DFT results

1. rhombohedral ordered Ga0.4Al0.6P0.4As0.6 (R3m): DFT (PBE) crystallographic density D_x 3.746 g/cm3, mean nearest-neighbour (NN) spacing 2.427 Å, a 3.991 Å, c lattice constant 48.90 Å, mean Ga-site bond distance (CN = 4) 2.444 Å
2. trigonal AuAl2 intermetallic (P-3m1): DFT (PBEsol) crystallographic density D_x 8.324 g/cm3, mean nearest-neighbour (NN) spacing 2.667 Å, a 3.069 Å, c lattice constant 6.136 Å, mean Al-site bond distance (CN = 12) 2.898 Å; vs measured: AuAl2 (fcc, Fm-3m): density 7.71 g/cm³ (X-ray density from lattice constant)
3. cubic vanadium aluminum telluride V4AlTe8 (F-43m): DFT (PBE) crystallographic density D_x 6.213 g/cm3, mean nearest-neighbour (NN) spacing 2.639 Å, a 11.02 Å, mean V-site bond distance (CN = 9) 2.918 Å
4. trigonal Ag2Pd7Sn3 intermetallic (P3m1): DFT (PBEsol) crystallographic density D_x 11.25 g/cm3, mean nearest-neighbour (NN) spacing 2.715 Å, a 4.499 Å, c lattice constant 11.09 Å, mean first-shell distance ⟨R⟩ for the Pd site 2.905 Å
5. cubic SrTiO3 (Pm-3m): DFT (PBEsol) crystallographic density D_x 5.164 g/cm3, mean nearest-neighbour (NN) spacing 2.108 Å, a 3.893 Å, shortest distance between titanium and a neighbouring atom 1.946 Å; vs measured: density 5.116 g/cm³ (cubic perovskite, X-ray density), a = 3.9 Å (cubic perovskite, ceramic, 298 K, powder XRD)
6. hexagonal Ag6SbBi (P-6m2): DFT (PBE) crystallographic density D_x 9.037 g/cm3, mean nearest-neighbour (NN) spacing 2.830 Å, a 4.904 Å, c lattice constant 8.628 Å, mean first-shell distance ⟨R⟩ for the Ag site 3.103 Å
7. rhombohedral ZrVCSi (R3m): DFT (r2SCAN) crystallographic density D_x 5.441 g/cm3, mean nearest-neighbour (NN) spacing 2.259 Å, a 3.144 Å, c lattice constant 19.50 Å, mean V-site bond distance (CN = 3) 2.074 Å
8. B2 AuY (Pm-3m): DFT (PBEsol) crystallographic density D_x 10.63 g/cm3, mean nearest-neighbour (NN) spacing 3.072 Å, a 3.547 Å, mean Y-site bond distance (CN = 8) 3.072 Å; vs measured: a = 3.559 Å (diffraction)